Computed values

DFT-PBEsol predicts that zinc-blende InAs in F-43m (-3% biaxial strain in the (001) plane) has a density of 5.748 g/cm³, a mean distance to the nearest neighbour of 2.613 Å, a shortest distance from In to its first shell of neighbours of 2.613 Å, a longest distance from In to its first shell of neighbours of 2.613 Å and a strain normal to the (001) plane of 3.295 %. Experiment gives unstrained InAs (zincblende, F-43m) a density of 5.7 g/cm³ (298 K).
DFT-PBEsol predicts that wurtzite SiGe in P63mc has a density of 3.903 g/cm³, a mean distance to the nearest neighbour of 2.401 Å, a lattice constant a of 3.913 Å, a lattice constant c of 6.462 Å and a shortest distance from Si to another atom of 2.401 Å.
DFT-PBEsol gives BaGeZr2O6 in Pmm2 a density of 5.673 g/cm³, a mean distance to the nearest neighbour of 2.119 Å, a lattice constant a of 4.137 Å, a lattice constant b of 8.266 Å, a lattice constant c of 4.181 Å and a mean distance from the Ge site to its 4 nearest neighbours of 2.174 Å.
DFT-PBEsol gives CeIr2P2 in P4/nmm a density of 12.09 g/cm³, a mean distance to the nearest neighbour of 2.508 Å, a lattice constant a of 4.113 Å, a lattice constant c of 9.528 Å and a mean distance from the Ir site to its first shell of neighbours of 2.384 Å.
DFT-PBEsol gives Co3SeSn2Te in R3m a density of 8.699 g/cm³, a mean distance to the nearest neighbour of 2.418 Å, a lattice constant a of 5.392 Å, a lattice constant c of 14.12 Å and a mean distance from the Te site to its 3 nearest neighbours of 2.412 Å.
DFT-PBE predicts that cubic Cs3Sb in Fm-3m (-1% uniaxial strain along [110]) has a density of 4.272 g/cm³, a mean distance to the nearest neighbour of 4.027 Å, a shortest distance from Cs to its first shell of neighbours of 4.026 Å, a longest distance from Cs to its first shell of neighbours of 4.045 Å and a mean transverse strain of 0.349 %. In experiments on unstrained Cs3Sb (cubic, Fm-3m), the density is 4.4 g/cm³.
DFT-r2SCAN gives cubic LuH2 (-2% (001) biaxial strain) a density of 9.596 g/cm³, a mean distance to the nearest neighbour of 2.151 Å, a shortest distance from H to its first shell of neighbours of 2.151 Å, a longest distance from H to its first shell of neighbours of 2.151 Å and a strain normal to the (001) plane of 1.819 %. In experiments on unstrained LuH2 (fluorite, Fm-3m), the density is 9.22 g/cm³.
DFT-PBEsol gives LaBiAl2O6 in P42/mcm a density of 7.651 g/cm³, a mean distance to the nearest neighbour of 2.020 Å, a lattice constant a of 5.319 Å and a lattice constant c of 7.638 Å.
DFT-PBE predicts that AuAlO2 in R-3m has a density of 9.263 g/cm³, a mean distance to the nearest neighbour of 1.989 Å, a lattice constant a of 2.932 Å, a lattice constant c of 18.49 Å and a mean distance from the Au site to its 2 nearest neighbours of 2.132 Å.
DFT-PBE predicts that Zn3InAlO6 in R3m has a density of 5.489 g/cm³, a mean distance to the nearest neighbour of 1.977 Å, a lattice constant a of 3.295 Å, a lattice constant c of 41.89 Å and a mean distance from the Al site to its 5 nearest neighbours of 1.900 Å.
DFT-PBE gives LiCr2InF8 in I422 (spins alternating (101) planes) a density of 4.302 g/cm³ and a mean distance to the nearest neighbour of 2.031 Å.
DFT-PBEsol gives CoF2 in P42/mnm a density of 4.720 g/cm³, a mean distance to the nearest neighbour of 1.989 Å, a lattice constant a of 4.647 Å, a lattice constant c of 3.159 Å and a mean distance from the Co site to its 6 nearest neighbours of 2.025 Å. In the lab, CoF2 (P42/mnm) shows a density of 4.46 g/cm³ (tetragonal) and a = 4.7, c = 3.18 Å (rutile).
DFT-PBEsol gives MgBe2P2 in P-3m1 a density of 2.465 g/cm³, a mean distance to the nearest neighbour of 2.289 Å, a lattice constant a of 3.625 Å, a lattice constant c of 6.174 Å and a mean distance from the P site to its 4 nearest neighbours of 2.201 Å. In the lab, MgBe2P2 (P-3m1) shows a = 3.65, c = 6.222 Å (Guinier X-ray powder diffraction).
DFT-PBE gives In4Al2N3Sb3 in Cm a density of 5.914 g/cm³, a mean distance to the nearest neighbour of 2.233 Å, a lattice constant a of 5.806 Å, a lattice constant b of 10.11 Å, a lattice constant c of 9.006 Å and a β of the conventional cell of 102.1 °.
DFT-PBEsol gives Ca3Cu3SbPAs in P-6 a density of 5.263 g/cm³, a mean distance to the nearest neighbour of 2.696 Å, a lattice constant a of 6.806 Å, a lattice constant c of 4.236 Å and a mean distance from the Cu site to its 12 nearest neighbours of 2.969 Å.
PBE+D3(BJ) gives beta-AgI in P63mc (started as wurtzite) a density of 5.684 g/cm³, a mean distance to the nearest neighbour of 2.812 Å, a lattice constant a of 4.587 Å, a lattice constant c of 7.528 Å and a shortest distance from Ag to another atom of 2.812 Å. Experimentally, it has a density of 5.7 g/cm³ (iodyrite, calculated from X-ray cell) and a = 4.596, c = 7.5 Å (iodargyrite, zincite type, 298 K, X-ray diffraction).